BiSc$_{4}$Te$_{3}$ in I4/mmm
functional: DFT-r2SCAN
volume per atom: 26 Å3/atom

Sb2O5 in C2/c, no spin
functional: DFT-r2SCAN
volume per atom: 12 Å3/atom
expt.: Sb2O5 (C2/c): volume = 11.37 Å³/atom (diffraction)

La8NiZn7C8 in Cm
functional: DFT-r2SCAN
volume per atom: 20 Å3/atom

H$_{3}$RuZr in Cmcm
functional: r²SCAN+rVV10
volume per atom: 9 Å3/atom

A15 W
functional: DFT-PBEsol
volume per atom: 16 Å3/atom
expt.: volume = 16.42 Å³/atom (diffraction)

C$_{3}$Hf$_{8}$N$_{2}$ in C2/m
functional: DFT-r2SCAN
volume per atom: 15 Å3/atom

SrPd2Ag3 in P6/mmm
functional: DFT-r2SCAN
volume per atom: 20 Å3/atom

monoclinic As$_{2}$Co
functional: DFT-r2SCAN
volume per atom: 15 Å3/atom
expt.: volume = 15.42 Å³/atom (diffraction)

Hg$_{3}$Ho in P6$_{3}$/mmc
functional: DFT-r2SCAN
volume per atom: 23 Å3/atom

monoclinic K$_{2}$UTeO$_{7}$ in P2$_{1}$/c
functional: r²SCAN+rVV10
volume per atom: 15 Å3/atom

AgV3O8 in P21/m
functional: DFT-HSE06
volume per atom: 13 Å3/atom

PPdSc in Pnma
functional: DFT-r2SCAN
volume per atom: 16 Å3/atom